Computed values

| Formula | Space group | Case | Functional | Remark | Result | experimental value |
|---|---|---|---|---|---|---|
| TmCd$_3$ | Pm$\bar{3}$m, No. 221 | - | rMS-RPBEl | - | atomic volume 24 Å^3/atom | TmCd3 (Cmcm): volume = 22.60 Å³/atom (diffraction) |
| TiNb$_3$CN$_3$ | P3m1, No. 156 | uniaxially strained by -3.6% along [11$\bar{2}$0] | PET-MAD-S 1.6 (machine-learned potential) | - | E$_{strained}$ − E$_{unstrained}$ 11.35 meV per atom; axial stress under uniaxial loading (tensile positive) -9.543 GPa | - |
| SbAlCl$_6$ | C2/m, No. 12 | - | r2SCAN+rVV10 | doubtful: it includes the strain energy of another functional's geometry | enthalpy of formation -1.4 eV atom⁻¹ | - |
| NbPt$_3$ | P2$_1$/m, No. 11 | under 10 GPa | GGA-PBEsol | - | average DOS within approximately ±0.4 eV of the Fermi level 0.505 states/eV per atom | - |
| In$_3$Al$_2$As$_4$Sb | R3m, No. 160 | - | SevenNet-l3i5 (machine-learned potential) | - | elastic constant C$_{44}$ 18.99 GPa; Voigt-Reuss-Hill Poisson ratio ν$_{VRH}$ 0.317; theoretical Vickers hardness (H$_v$, empirical model) 3.235 GPa; polycrystalline P-wave velocity 4.106 km s⁻¹; transverse acoustic velocity v$_T$ in polycrystalline form 2.123 km s⁻¹; θ$_D$ from elastic constants 231.3 K | - |
| ZrCo$_3$ | Pm$\bar{3}$m, No. 221 | - | SevenNet-l3i5 (machine-learned potential) | - | enthalpy of formation -0.2 eV atom⁻¹ | - |
| C$_{12}$H$_6$Se$_6$ | C2/c, No. 15 | under 2 GPa | r2SCAN+D4 | - | atomic volume 13 Å^3/atom | C12H6Se6 (C2/c) at ambient pressure: volume = 16.01 Å³/atom (295 K, diffraction) |
| Ba2Bi2O5 | P21/c | - | r²SCAN | - | CBM effective mass 0.59 m_0 | - |
| TiNiCuAl | P$\bar{3}$m1, No. 164 | - | SevenNet-0 (machine-learned potential) | - | elastic constant C$_{44}$ 24.72 GPa; Voigt-Reuss-Hill Poisson ratio ν$_{VRH}$ 0.396; polycrystalline P-wave velocity 5.737 km s⁻¹; transverse acoustic velocity v$_T$ in polycrystalline form 2.382 km s⁻¹; θ$_D$ from elastic constants 334.7 K | - |
| Cr4Mg2CAs | P-3m1 | - | r²SCAN | doubtful | K$_0$ 79 GPa | - |
| La$_3$Ni$_2$S$_6$ | I4/mmm, No. 139 | (001) in-plane biaxial strain of -1.2% | optB86b-vdW | - | average DOS within approximately ±0.4 eV of the Fermi level 0.617 states/eV per atom | - |
| GaBN$_2$ | P3m1, No. 156 | - | HSEsol | - | CBM effective mass 0.39 m_0 | - |
| In2AlGaSe6 | P1 | +2.25% uniaxial strain along [001], other dimensions held | BEEF-vdW | - | CBM effective mass 0.18 m_0 | - |
| Xe | P63/mmc | - | HSE06+D3 | - | CBM effective mass 0.45 m_0 | - |
| ScCu4Cd | F-43m | - | HSE | - | Voigt-Reuss-Hill Poisson ratio ν$_{VRH}$ 0.268; polycrystalline P-wave velocity 4.894 km s⁻¹; transverse acoustic velocity v$_T$ in polycrystalline form 2.755 km s⁻¹; θ$_D$ from elastic constants 372.3 K | - |
| Sc3Ga2Al2N7 | R3m | -1.2% uniaxial strain along [11-20] | HSE | doubtful: the result may have an error that comes from the set-up or the analysis | CBM effective mass 0.44 m_0 | - |
| TiSn3O8 | Immm | -2% biaxial strain in the (001) plane | HSE | - | computed electronic band gap 4.1 eV | - |
| V$_3$CP | Cmcm, No. 63 | - | SevenNet-l3i5 (machine-learned potential) | - | atomic volume 11 Å^3/atom | - |
| CsAlSe$_2$ | C2/c, No. 15 | - | RS-DDH | - | computed smallest valence-to-conduction band gap at the same k-point 4.501 eV | - |
| AlSeCl$_7$ | P1, No. 1 | - | evGW0@PBEsol | - | computed electronic band gap 5.8 eV | - |
| C$_{16}$H$_{11}$ClO | P1, No. 1 | - | HSE06+D3 | - | computed smallest valence-to-conduction band gap at the same k-point 3.177 eV; directional harmonic mean hole mass ⟨1/m$_h$*⟩⁻¹ 2.984 m_0 | - |
| MoPt$_3$Cu$_2$ | P4/mmm, No. 123 | (001) in-plane biaxial strain of -0.5% | r2SCAN-L | - | average DOS within approximately ±0.2 eV of the Fermi level 0.606 states/eV per atom; E$_{strained}$ − E$_{unstrained}$ 0.622 meV per atom; mean in-plane normal stress in the tension-positive convention -1.267 GPa | - |
| Mg3HgSe4 | Pmm2 | - | GGA-PBEsol | doubtful | directional harmonic mean hole mass ⟨1/m$_h$*⟩⁻¹ 0.694 m_0 | - |
| LaLuAg$_2$O$_6$ | R32, No. 155 | - | SevenNet-l3i5 (machine-learned potential) | - | enthalpy of formation -1.6 eV atom⁻¹ | - |
| LaZn$_3$Al | I4mm, No. 107 | uniaxially strained by +1.6% along [110] | GGA-PBEsol | - | average DOS within approximately ±0.2 eV of the Fermi level 0.443 states/eV per atom; E$_{strained}$ − E$_{unstrained}$ 1.339 meV per atom; axial stress under uniaxial loading (tensile positive) 1.446 GPa | - |
| Fe$_4$Co$_3$Mn | Pmmm, No. 47 | in the Fe$_4$Pt$_3$Mn lattice | HISS | - | average DOS within approximately ±0.2 eV of the Fermi level 0.226 states/eV per atom; spin polarization P close to the Fermi level 6.66 %; largest on-site spin moment 4.340 μB | - |
| Zr$_6$CuTe$_2$ | P$\bar{6}$2m, No. 189 | - | HSE | - | computed electronic band gap 0.0 eV | - |
| Na$_2$H$_4$GaO$_4$Cl | P4/nmm, No. 129 | - | GGA-PBEsol | - | min. optical phonon freq. at Γ (imag. as negative) 70.27 cm⁻¹; mean electronic dielectric constant ε$_∞$ 2.517; n$_∞$ (orientational average) 1.587; extraordinary minus ordinary refractive index -0.022 | - |
| Pb$_2$TiSiO$_6$ | P4/mmm, No. 123 | - | MACE-MPA-0 (machine-learned potential) | - | Voigt–Reuss–Hill shear modulus 95.03 GPa; E$_{Hill}$ 242.2 GPa; elastic constant C$_{11}$ 264.9 GPa; elastic constant C$_{12}$ 130.1 GPa; elastic constant C$_{13}$ 135.1 GPa; elastic constant C$_{33}$ 282.4 GPa | - |
| NbW$_2$MoTe$_8$ | P3m1, No. 156 | - | r2SCAN+rVV10 | - | average DOS within approximately ±0.4 eV of the Fermi level 0.300 states/eV per atom; Voigt–Reuss–Hill shear modulus 28.51 GPa; E$_{Hill}$ 68.83 GPa; elastic constant C$_{11}$ 123.6 GPa; elastic constant C$_{12}$ 32.41 GPa; elastic constant C$_{13}$ 12.00 GPa | - |
| tetragonal SrTiO3 | I4/mcm | -2% biaxial strain in the (001) plane | GGA-PBEsol | without LO-TO splitting | highest Γ-point phonon frequency 840 cm⁻¹ | unstrained SrTiO3 (cubic perovskite, Pm-3m): highest zone-centre phonon = 544 cm⁻¹ (single crystal, 300 K, infrared ellipsometry) |
| NiBiNO | P4/nmm, No. 129 | under 6 GPa | r²SCAN | - | a-axis lattice constant 3.714 Å; unit-cell parameter c 7.427 Å; ρ$_{calc}$ 9.651 g cm⁻³; average nearest-neighbour interatomic distance 2.114 Å; shortest Bi–neighbor distance in the first coordination shell 2.276 Å; maximum first-shell bond length around bismuth 2.276 Å | - |